Simulation summary

According to r²SCAN+rVV10, triclinic Cs2 S3 Sb2 Te1 (P-1) has a volume of 34.4 Å³/atom.
At the HSE06 hybrid DFT level, Rb2KBiO3 (P213) shows a volume of 24.9 Å³/atom.
At the r2SCAN meta-GGA level, trigonal Be1 C2 Si2 (P3m1) shows a volume of 10.4 Å³/atom.
At the r²SCAN+rVV10 level, AgAlTe2 (I-42d) shows a volume of 30.3 Å³/atom. Experiment gives AgAlTe2 (I-42d) a volume of 29.31 Å³/atom (diffraction).
At the r2SCAN meta-GGA level, cubic Be13 Ca1 (Fm-3c) shows a volume of 9.6 Å³/atom.
At the r2SCAN meta-GGA level, AuCu3-type ScGa3 shows a volume of 16.9 Å³/atom. Experimentally, it has a volume of 17.17 Å³/atom (diffraction).
At the r2SCAN meta-GGA level, K3NdV2O8 (P21/m) shows a volume of 15.8 Å³/atom.
At the r²SCAN+rVV10 level, cubic Au2 Hg1 K6 O2 (Fd-3m) shows a volume of 27.4 Å³/atom.